Simulation summary

| formula | symmetry | system | method | volume [Å³/atom] | measured |
|---|---|---|---|---|---|
| θ-Al2O3 | C2/m | at 5 GPa | rigid-ion Morse (force field) | 8.7 | Al2O3 (C2/m) at ambient pressure: volume = 9.37 Å³/atom (diffraction) |
| LaScO3 | P3m1 | at 3 GPa | MACE-MPA-0 (machine-learned potential) | 13.9 | LaScO3 (Pnma) at ambient pressure: volume = 13.31 Å³/atom (diffraction) |
| cubic titanium | No. 229 | - | PBE | 17.2 | volume = 17.68 Å³/atom (298 K, diffraction) |
| tetragonal FeCo2Ni | No. 139 | - | SevenNet-l3i5 (machine-learned potential) | 10.6 | - |